When monoclinic SbAsO₄ (P2₁/m, no. 11) is calculated with HSE06 hybrid DFT, the computed smallest valence-to-conduction band separation at the same k-point is 4.94 eV. We ran HSE06 hybrid DFT on Ca5Zr3F22 (P21212) and found that its computed E_g is 7.78 eV. We ran r²SCAN+rVV10 on tetragonal Zn(SeCN)₂ (I-4, no. 82) and found that its formation enthalpy is 0.12 eV/atom. When cubic Na₄Al₃Si₃O₁₂Cl (P-43n, no. 218) is calculated with r2SCAN meta-GGA, the static relative permittivity is 4.8. Experimentally, Na4Al3Si3O12Cl (P-43n) has a static permittivity of 6.8 (sodalite). We ran DFT (PBEsol) on hexagonal LaRh₃Be₂ (P6/mmm, no. 191) and found that its electron-phonon-coupling-weighted log-average phonon energy is 14.6 meV, its λ_L (clean limit) is 51 nm, its clean-limit coherence length is 3839 nm and its λ⟨ω²⟩ is 214 meV². We ran r2SCAN meta-GGA on beta-ZrSi and found that its minimum eigenvalue of the electron-phonon resistivity tensor ρ_e-ph at room temperature is 11.42 μΩ cm, its ratio of the resistivity along the least conductive direction to that along the most conductive is 1.31, its electrical resistivity due to phonon scattering at 77 K, calculated with Ziman's formula and the r2SCAN functional is 1.29 μΩ cm, its temperature coefficient of the phonon-limited resistivity at room temperature in r2SCAN is 0.40 % per K, its Drude relaxation time at room temperature (r2SCAN) is 27.1 fs and its intraband plasma energy at the r2SCAN level is 3.67 eV. When cubic La₃SiBr₃ (Pm-3m, no. 221) is calculated with r²SCAN+rVV10, the volume per atom is 32.2 Å³ per atom. As measured, La3SiBr3 (I4132) has a volume of 32.08 Å³/atom (diffraction). We ran r2SCAN meta-GGA on trigonal LiGe(CN₂)N (P3m1, no. 156) and found that its formation enthalpy is -0.21 eV/atom. We ran r²SCAN+rVV10 on orthorhombic ZrCl₄ (Cmmm, no. 65) and found that its static relative permittivity is 13.5. When orthorhombic LuAlC (Cmcm, no. 63) is calculated with DFT (PBEsol), the minimum eigenvalue of the electron-phonon resistivity tensor ρ_e-ph at room temperature is 11.29 μΩ cm, the ratio of the resistivity along the least conductive direction to that along the most conductive is 1.79, the electron-phonon resistivity at 77 K in the Ziman approximation is 1.51 μΩ cm, the temperature coefficient of the phonon-limited resistivity at room temperature is 0.46 % per K, the electron momentum relaxation time at room temperature (Drude model) is 33.0 fs and the PBEsol plasma energy is 3.05 eV. We ran r2SCAN meta-GGA on double perovskite LiSr₂ReO₆ (I4/m, no. 87) and found that its computed E_g is 2.34 eV. When CsAu3Se2 (P-3m1) is calculated with r²SCAN+rVV10, the static relative permittivity is 8.1. We ran phonons alone in r²SCAN, at 300 K on cubic Rh₂ZnAl (Fm-3m, no. 225) and found that its electron mean free path λ at room temperature (r2SCAN) is 37.6 nm. When monoclinic YSeS (P2₁/c, no. 14) is calculated with r²SCAN+rVV10, the minimum ħω_p over polarizations is 0.87 eV, the integrated solar absorptance A_sol of an optically flat surface is 59 %, the LSPR quality factor −ε′/ε″ (λ = 1064 nm) is 0.00, the optical reflectivity at a wavelength of 1064 nm is 43 %, the daylight transmittance at a film thickness of 10 nm is 46 % and the reflectance contrast between polarisations at 1064 nm is 33 points. We ran r²SCAN, of the electrons alone, at long wavelengths on Ga3IrTeS2 (Cm) and found that its Δn is 0.269 and its n is 3.450. We ran r2SCAN meta-GGA on rhombohedral LaOF and found that its net magnetic moment μ is 0.00 Bohr magnetons per atom.